Computed values

When wurtzite boron monophosphide (+2.25% (112̄0) biaxial strain) is calculated with PET-OMAD-S (machine-learned potential), the cell volume per atom is 12.0 A^3/atom. In the lab, unstrained BP (F-43m) shows a volume of 11.68 Å³/atom (diffraction).

When SrLaNO [R3m, No. 160] is calculated with r2SCAN (remark: doubtful), the harmonic mean of the directional hole effective masses is 1.766 m₀.

When hafnium tin oxide (HfSnO₄) [C2/c, No. 15] is calculated with r2SCAN (remark: without LO-TO splitting), the maximum zone-center phonon frequency (no LO-TO splitting) is 741 cm^-1.

When In3B2As5 [R3m] is calculated with PBEsol, the cell volume per atom is 22.0 A^3/atom.

We ran HSE06 on SnGe₄Pb [P3m1, No. 156] and found that its theoretical band gap is 0.00 eV.

When NbO2 [Pa-3] is calculated with HSE06, the cell volume per atom is 10.6 A^3/atom. In the lab, NbO2 (I41/a) shows a volume of 11.71 Å³/atom (diffraction).

When Zr₄NiCo intermetallic [I422, No. 97] is calculated with WC (remark: doubtful: it includes the strain energy of another functional's geometry), the ΔHf is -0.32 eV/atom.

We ran HSE06 on VNb₂Mo₅ intermetallic [I4/mmm, No. 139] and found that its ΔHf is -0.11 eV/atom.